Calculated properties

crystal  space group  case  method  bulk modulus [GPa]  measured
Ag  -  -  r2SCAN meta-GGA  104  bulk modulus = 103.8 GPa (300 K, adiabatic)
D022 TaAl3  -  -  DFT (PBEsol)  139  -
Pt  -  -  EAM (force field)  281  bulk modulus = 282.7 GPa (298 K)
Al  Fm-3m  -  DFT (PBEsol)  83  bulk modulus = 70 GPa (approximate)
zinc-blende AlP  F-43m  at 1.5 GPa  DFT (PBEsol)  93  AlP (F-43m) at ambient pressure: bulk modulus = 95 GPa
Li2PdGa  F-43m  -  PET-OMAD-S (machine-learned potential)  73  -
ordered Ta0.5Nb0.5Mo  Cmm2  -  r2SCAN meta-GGA  226  -
w-BN  P63mc  -  GFN1-xTB (tight binding)  388  bulk modulus = 400 GPa (wurtzite, 300 K)
B2 MgAg  -  -  PET-OMat-S (machine-learned potential)  62  bulk modulus = 67.6 GPa (beta', single crystal, 150 K, from single-crystal elastic constants)
Ta2Re3  R-3m  -  PET-OMat-S (machine-learned potential)  280  -
ordered MoAs0.5Sb0.5  P-6m2  -  PET-OMAD-S (machine-learned potential)  167  -
ordered AgAl0.5In0.5Te2  I-4  -  DFT-LDA  53  -